Calculated properties

According to r2SCAN meta-GGA, Li2CaZrAs4 (space group #99) ((110)-plane biaxial strain: +1.5%) has an electronic density of states near the Fermi level (within about 0.2 eV) of 0.311 states/eV per atom, a strain energy of 2.862 meV per atom and a mean in-plane stress σ∥ (positive = tensile) of 1.778 GPa.

At the r2SCAN+SOC level, Ta3V2CN4 (space group P3m1) shows an electronic density of states near the Fermi level (within about 0.2 eV) of 0.338 states/eV per atom.

According to revTPSS, TiCoCuIr (space group #216) has an electronic density of states near the Fermi level (within about 0.2 eV) of 1.409 states/eV per atom, a mean carrier speed at the Fermi energy of 1.872 10⁵ m/s, an electron spin polarization in an energy window around EF of -12.52 % and a maximum atom-resolved spin moment of 1.510 μB.

According to DFT-LDA, NiSnBiSb (space group #6) has an electronic density of states near the Fermi level (within about 0.2 eV) of 0.555 states/eV per atom.

According to TM, Ge3Si4C3 (space group #160) has an electronic density of states near the Fermi level (within about 0.2 eV) of 0.153 states/eV per atom.

According to PBEsol+SOC, Co3Sn4 (space group #166) has an electronic density of states near the Fermi level (within about 0.2 eV) of 0.517 states/eV per atom, a maximum atom-resolved spin moment of 0.817 μB and a magnitude of the largest atomic orbital magnetic moment of 0.060 μB.

At the PBEsol+SOC level, B2 uranium monoantimonide shows an electronic density of states near the Fermi level (within about 0.2 eV) of 2.479 states/eV per atom, a maximum atom-resolved spin moment of 2.208 μB and a magnitude of the largest atomic orbital magnetic moment of 2.101 μB. Experiment gives USb (NaCl type, Fm-3m) an ordered moment of 2.82 μB (for U, extrapolated to 0 K, neutron diffraction).

According to DFT (PBEsol), BaAg2As2 (space group #139) (uniaxially strained by +1.6% along [001]) has an electronic density of states near the Fermi level (within about 0.2 eV) of 0.406 states/eV per atom, a strain energy of 0.780 meV per atom and a uniaxial stress (tension positive) of 0.747 GPa.

At the r2SCAN meta-GGA level, La4Fe4AlGa (space group #5) shows an electronic density of states near the Fermi level (within about 0.2 eV) of 0.842 states/eV per atom, an electron spin polarization in an energy window around EF of -31.13 % and a maximum atom-resolved spin moment of 2.568 μB.

According to DFT (PBEsol), Pd7Cd (space group #225) ((110)-plane biaxial strain: +2.4%) has an electronic density of states near the Fermi level (within about 0.2 eV) of 1.448 states/eV per atom, a strain energy of 14.37 meV per atom and a mean in-plane stress σ∥ (positive = tensile) of 6.385 GPa.

At the MS2 level, PdTi (space group Pm-3m) (at 16 GPa) shows an electronic density of states near the Fermi level (within about 0.2 eV) of 1.300 states/eV per atom and a mean carrier speed at the Fermi energy of 4.088 10⁵ m/s.

At the HISS level, Co (cobalt metal) (space group #225) (uniaxially strained by -3% along [001]) shows an electronic density of states near the Fermi level (within about 0.2 eV) of 0.425 states/eV per atom, an electron spin polarization in an energy window around EF of -58.12 % and a maximum atom-resolved spin moment of 1.941 μB. In experiments on Co (cubic close-packed (fcc), nanocrystalline, Fm-3m), the ordered moment is 1.8 μB (film, 21.6 nm, for Co, 300 K, SQUID magnetometry).